First-principles data

Li5CaYbBi3 [I4mm] was studied in Slack's formula on r2SCAN's elastic constants, where its lattice thermal conductivity at 300 K from the Slack model equals 4.6 W/(m K).

Within HSE, Na2AuSb [Cmcm, orthorhombic] is found to have a magnetic moment per atom of 0.00 Bohr magnetons per atom.

Cu2TeSe [P2_1, monoclinic] was studied in r2SCAN+rVV10, where its enthalpy of formation equals -0.05 eV atom⁻¹.

Within r²SCAN, Y8Co2Zn7 [P2/m] is found to have a maximum local magnetic moment of 1.16 μ_B, a μ0M of 0.04 T, an abs((N_↑ − N_↓)/(N_↑ + N_↓)) at EF of 0.0 % and an energy gain of the FM state over the most stable alternative spin configuration of 4 meV per magnetic atom.

Within r²SCAN, K2CuCdF6 [P4/mmm, tetragonal] is found to have a magnetic moment per atom of 0.00 Bohr magnetons per atom.

Within r²SCAN, TiCrGe [P-62m] (no spin) is found to have a bulk elastic modulus of 178 GPa.

Within r²SCAN, Sr5CuF12 [Cmm2, orthorhombic] is found to have a calculated Eg of 2.57 eV.

LiSrN2 [Amm2] was studied in r²SCAN (remark: the magnetic order is undecided), where its magnetic moment per atom equals 0.00 Bohr magnetons per atom.

AgFeCrF7 [Cc, monoclinic] was studied in r2SCAN+rVV10, where its magnetic moment per atom equals 0.00 Bohr magnetons per atom.

Within GGA-PBE, PbSi2O5 [Pmn2_1, orthorhombic] is found to have a crystallographic density Dx of 4.46 g/cc, an E_hull (compound itself excluded from the hull) of 55 meV per atom and a cohesion energy of 5.80 eV atom⁻¹.

EuCoIrAs2 [I-4m2, tetragonal] was studied in r²SCAN, where its enthalpy of formation equals -0.67 eV atom⁻¹.

Within r2SCAN+U, CaNi4O8 [R-3m] is found to have a crystallographic density Dx of 4.32 g/cc and an E_hull (compound itself excluded from the hull) of 15 meV per atom.

Within r²SCAN, Pd7Se2 [P21/c] is found to have an enthalpy of formation of -0.17 eV atom⁻¹.

Within r²SCAN, HfPdGe [Pnma, orthorhombic] is found to have an occupied Pd d-band center of -3.93 eV.

Within HSE, LaZnNS [Cmc21] is found to have a calculated Eg of 2.54 eV.

La2In3Sn3 [Pmmm, orthorhombic] was studied in GGA-PBE, where its atomic volume equals 27.7 Å³/atom.

As measured, ZrTiF6 (Fm-3m) has a volume of 17.29 Å³/atom (diffraction). ZrTiF6 [Fm-3m, cubic] was studied in r2SCAN+rVV10, where its atomic volume equals 17.2 Å³/atom.

In experiments on NaBrO3 (P213), the formation enthalpy is -334.1 kJ/mol (298.15 K, National Bureau of Standards evaluation of thermochemical measurements). Within GGA-PBE, NaBrO3 [P2_13, cubic] is found to have an enthalpy of formation of -0.57 eV atom⁻¹.

K2TiS3 [Cmc2_1, orthorhombic] was studied in GGA-PBE, where its enthalpy of formation equals -1.39 eV atom⁻¹.

When NbI4 (orthorhombic, Cmc21) is measured, the density is 5.6 g/cm³ (298 K). Within r2SCAN+rVV10, NbI4 [P2_1/c, monoclinic] is found to have a crystallographic density Dx of 5.57 g/cc, an E_hull (compound itself excluded from the hull) of 24 meV per atom and a cohesion energy of 3.07 eV atom⁻¹.

Ca13Ni2Zn2 [Immm, orthorhombic] was studied in r²SCAN, where its atomic volume equals 32.8 Å³/atom.

Na3Li2Ni3N3 [P-62m] was studied in r²SCAN, where its enthalpy of formation equals -0.28 eV atom⁻¹.

Within HSE, Na2H(BH4) [Pmc21] is found to have a calculated Eg of 5.35 eV.

Within r²SCAN, Zn(SCN)2 [I-4, tetragonal] is found to have an enthalpy of formation of 0.00 eV atom⁻¹.

Sc3Os3Cu2Be [C2/m, monoclinic] was studied in r²SCAN, where its crystallographic density Dx equals 10.09 g/cc, its E_hull (compound itself excluded from the hull) equals 17 meV per atom, its cohesion energy equals 5.69 eV atom⁻¹ and its electronic density of states at the Fermi level N(EF) equals 0.68 per eV per atom.

Within r²SCAN, ZnPtO3 [R-3, rhombohedral] is found to have a magnetic moment per atom of 0.00 Bohr magnetons per atom.

Gd4Ni3Ru3Ga2 [R-3m] was studied in r²SCAN, where its crystallographic density Dx equals 10.02 g/cc, its E_hull (compound itself excluded from the hull) equals 33 meV per atom, its cohesion energy equals 4.98 eV atom⁻¹ and its electronic density of states at the Fermi level N(EF) equals 0.60 per eV per atom.

SrCaF4 [R-3m, rhombohedral] was studied in HSE, where its calculated min. direct gap equals 9.23 eV.

Sr3Er4O9 [R3, rhombohedral] was studied in r²SCAN, where its atomic volume equals 15.7 Å³/atom.

TlAg2PS4 [I-42m, tetragonal] was studied in r2SCANh, where its magnetic moment per atom equals 0.00 Bohr magnetons per atom.

Within r²SCAN, BaBr6 [C2/c, monoclinic] is found to have an enthalpy of formation of -1.06 eV atom⁻¹.

RbNbV2O8 [Pnma, orthorhombic] was studied in r2SCAN+rVV10, where its modulus of rigidity (G) equals 31 GPa and its Young's modulus equals 72 GPa.